First-principles data

RuIn3 in P42/mnm, (001) surface, 3.6 Å slab | r2SCAN meta-GGA | work function Φ: 4.2 eV
In2Ga4SeS5, neutral missing Ga atom (v_Ga) (site 3 of 4) in a sheet, cell size N_atoms = 36 | r2SCAN+D3(BJ)-ATM | work function Φ: 6.0 eV
WC-type NbN in P-6m2, (11-20) surface, 5.9 Å film | DFT (PBE) | work function Φ: 4.1 eV [lab value: NbN (phase not stated): work function 3.92 eV]
TiNbRu2 in P4/mmm, (110) surface, 8.7 Å slab | DFT (PBE) | work function Φ: 4.4 eV
1T'-MoTe2, two-dimensional structure, 2-layer-thick film | rev-vdW-DF2 | work function Φ: 4.5 eV [lab value: MoTe2 (1T' (monoclinic), P21/m): work function 4.5 eV (film, UPS)]
Ta3CrTe4Se4, two-dimensional structure | PW91 (remark: not the ground state) | work function Φ: 4.8 eV
SbTaSe4 in Cm, two-dimensional structure, layer number N = 1 | DFT-LDA | work function Φ: 5.7 eV
WSe2, P substitutional on Se (P_Se) in a sheet, substitution level 1/24 | DFT (PBEsol) (remark: doubtful: the k-mesh, or the interpolation on it, may be too coarse) | work function Φ: 5.2 eV
WMoTe4, two-dimensional structure | DFT (PBE) | work function Φ: 4.4 eV
TiGeSi in C2/c, (001) surface, 10.9 Å slab | PW91 | work function Φ: 3.8 eV
rock-salt YbS, (001) surface, 11.3 Å slab | r2SCAN meta-GGA | work function Φ: 2.5 eV
PtNiGe2 in Pmn21, (100) surface, 7.2 Å slab | rev-vdW-DF2 | work function Φ: 4.9 eV